Computed values

formula	symmetry	case	method	average volume per atom [Å^3/atom]	lab value
GaV2O4	I41/amd	-	r²SCAN	10	-
In5Sn2Bi5	C2/m	-	r²SCAN+rVV10	29	-
trigonal SrCsSbO3	P3	-	r²SCAN	22	-
orthorhombic FeZnCu4Ge2S8	Amm2	-	r²SCAN	18	-
cubic ordered ZnTe0.75Se0.25	P-43m	-	r²SCAN+rVV10	27	-
rhombohedral IrRhSe3	R-3	without spin polarization	r²SCAN+rVV10	19	-
12H-SiAlON (Al5SiO2N5)	P63mc	-	r²SCAN	10	-
rhombohedral Bi3O3S	R-3	-	r²SCAN	20	-
Ba16CuZn3Ga4N16	Pmmm	-	optB86b-vdW	22	-
rhombohedral Zn4Cu11GeSe16	R3m	-	r²SCAN	21	-
tetragonal InNb8Sb	P4/m	-	r²SCAN	19	-
Ba3CaMg5Bi6	P31m	-	r²SCAN	35	-
orthorhombic PtSrO3	Cmcm	-	r²SCAN	12	-
Th2Pt2Au2InSn	P-3m1	-	GGA-PBEsol	22	-
triclinic Ga2Fe3Mn4	P-1	-	r²SCAN	13	-
rhombohedral CeBaSb2	R-3m	-	r²SCAN+rVV10	37	-
tetragonal GaAgSi2As4	I-4	-	r²SCAN	22	-
hexagonal GaCdDy	P63mc	-	r²SCAN	22	-
rhombohedral Fe3Mn15V3Si7	R3	-	r²SCAN	11	-
CeMg2Si2-type Pd2BaAs2	-	-	r²SCAN	22	-
rhombohedral AlGeSe	R-3m	-	r²SCAN+D4	24	-
Cu2NiSiO4	P2/m	-	r²SCAN+U	10	-
triclinic Ir2Te5	P1	-	r²SCAN+rVV10	24	-
orthorhombic InLi2I3	Cmcm	-	vdW-DF3-opt2	31	-
SrAlSn	Imm2	-	r²SCAN	29	-
tetragonal BiHfSb	P4/nmm	-	r²SCAN+rVV10	25	-
trigonal InTeI	P3m1	-	r²SCAN+rVV10	40	InTeI (P21/c): volume = 38.96 Å³/atom (diffraction)
triclinic Sn2Ir4LaGeSb9	P1	-	r²SCAN+rVV10	23	-
rhombohedral ZnAs2Cl2	R-3m	-	HSE06+D3	22	-
tetragonal CaP4	P41212	-	r²SCAN+rVV10	23	-
tetragonal Zr8Hf7GeO32	P-42m	without spin polarization	HSE	11	-
monoclinic Al3Te5	P21/c	-	r²SCAN	35	-